Computed values

We ran r²SCAN+rVV10 on laitakarite (Bi4Se3) and found that its volume is 30.7 Å³ per atom. Measurements on Bi4Se3 (R-3m) find a volume of 30.08 Å³/atom (diffraction).

When CaMg2Al2N4 (Cm) is calculated with DFT (r2SCAN), the lattice thermal conductivity along a at 300 K by the Boltzmann equation in r2SCAN is 10.24 W/(m K), the lattice thermal conductivity along b at 300 K by the Boltzmann equation in r2SCAN is 17.67 W/(m K), the lattice thermal conductivity along c at 300 K by the Boltzmann equation in r2SCAN is 10.47 W/(m K), the free path beyond which half of the heat is carried at 300 K by the Boltzmann equation in r2SCAN is 38.9 nm, the mean lattice thermal conductivity with one isotope of each element at 300 K by the Boltzmann equation in r2SCAN is 13.43 W/(m K) and the share of the heat-carrying phonons' scattering that is by four-phonon collisions at 300 K by the Boltzmann equation in r2SCAN is 7.6 %.

We ran Boltzmann equation in r²SCAN on hexagonal Li8TiS6 (P63cm) and found that its share of the lattice thermal conductivity that is tunnelling between modes in r2SCAN at 300 K is 9.90 %, its ratio of the best direction's lattice thermal conductivity to the worst's at 300 K by the Boltzmann equation in r2SCAN is 1.17, its lattice thermal conductivity in its worst direction at 300 K by the Boltzmann equation in r2SCAN is 3.33 W/(m K), its mean width of the phonons, as a share of their frequency, in r2SCAN at 300 K is 2.6 % and its mean lattice thermal conductivity at 300 K by the Boltzmann equation in r2SCAN is 3.71 W/(m K).

We ran anisotropic Eliashberg theory in r²SCAN on cubic NiCu3 (Pm-3m) and found that its superconducting temperature by anisotropic Eliashberg theory in r2SCAN, with any correction for spin-orbit coupling is 0.0 K.

When orthorhombic RbSn3As3 (Pnma) is calculated with r²SCAN+rVV10, the formation energy is -0.33 eV per atom.

We ran r²SCAN, with independent particles on NiAs-type NiBi and found that its film's extinction coefficient k at 248 nm is 2.45 and its film's refractive index n at 248 nm is 1.35.

When Rb2AgLuF6 (I4/m) is calculated with hybrid DFT (HSE06), the static dielectric constant is 11.3.

We ran HSE06 with spin-orbit coupling where it matters, averaged at 300 K, over all directions on tetragonal TiSn2O4 (P42/mbc) and found that its mean hole mass in HSE06 is 1.34 mₑ.

We ran DFT (PBEsol) on ThMn2Ge2 (I4/mmm) and found that its largest spin polarisation along any direction of a current that phonons alone scatter is 0.00 %, its size of the mean spin polarisation of a current that phonons alone scatter is 0.00 % and its phonon-limited resistivity at 300 K along the best direction is 63.25 μΩ cm.

When Hf4BN3 (Pm-3m) is calculated with the Boltzmann equation for a metal (r²SCAN, scaled by Ziman's formula, with PBEsol's spin-orbit correction), the phonon-limited resistivity at 77 K by Ziman's formula in r2SCAN, with any correction for spin-orbit coupling is 2.88 μΩ cm.

When Li2Co3O6 (Cc) is calculated with r²SCAN+U+rVV10, the bulk modulus is 128 GPa.

When orthorhombic CaNi4O6 (Cmcm) is calculated with r²SCAN+rVV10, the bulk modulus is 188 GPa.